DFT results

CsLiCrO4 (F-43m) (+3% biaxial strain in the (111) plane) was studied in GGA-PBE (remark: doubtful), where its hole mass (harmonic mean over directions) equals 2.807 m_e.
Within SevenNet-0 (machine-learned potential), Ag1 Cu2 Ni1 (P4mm, tetragonal) (remark: without LO-TO splitting) is found to have a highest zone-center phonon frequency of 243 cm⁻¹.
Within GFN1-xTB (tight binding), Si11C (Pm) (+0.5% biaxial strain in the (001) plane) is found to have a computed band gap of 0.00 eV.
Within PBE+U, Rb2VI6O18 (P-1) is found to have a net magnetic moment of 0.04 μB per atom.
PbBi2Nb2O9 (lead bismuth niobate) (I4/mmm, tetragonal) (at 4 GPa) was studied in PET-OMAD-S+D3(BJ) (machine-learned potential), where its volume equals 12.7 Å³ per atom. Experimentally, PbBi2Nb2O9 (I4/mmm) at ambient pressure has a volume of 13.78 Å³/atom (diffraction).
Within GGA-PBE, Nb1 W1 (R-3m, rhombohedral) is found to have a density of 13.56 g/cm³, a mean distance to the nearest neighbour of 2.800 Å, a lattice constant a of 9.143 Å and a lattice constant c of 5.616 Å.
Within GGA-PBEsol, Nb1 O6 Pb2 Zr1 (P4/mmm, tetragonal) (-1.5% strain applied along the [110] axis) is found to have a density of states within about 0.2 eV of the Fermi level of 0.326 states/eV per atom, an energy relative to the unstrained cell of 1.573 meV/atom and a uniaxial stress, positive in tension of -2.253 GPa.
ordered Si0.25Ge0.75O2 (C2, monoclinic) (uniaxial strain ∥ [010]: +2%, transverse dimensions constant) was studied in HSE, where its computed band gap equals 5.78 eV.
In2 Pd8 Se1 (P4/mmm, tetragonal) (under +4.5% shear between [100] and [001]) was studied in DFT-LDA, where its mean distance to the nearest neighbour equals 2.603 Å, its shortest distance from In to its first shell of neighbours equals 2.720 Å and its longest distance from In to its first shell of neighbours equals 2.856 Å.
Within HSE06@PBE, ordered InTe0.25Se0.25S0.5 (Pm, monoclinic) (ε_biax = -0.75% in the (001) plane) is found to have a computed smallest direct gap of 1.783 eV.
Within GGA-PBE, SnSiO4 (P21) (+0.75% uniaxial strain along [001]) (remark: doubtful) is found to have a hole mass (harmonic mean over directions) of 4.554 m_e.
ZrCl4 (zirconium tetrachloride) (P2/c, monoclinic) (at 8 GPa) was studied in HSE06@PBE, where its computed band gap equals 4.40 eV.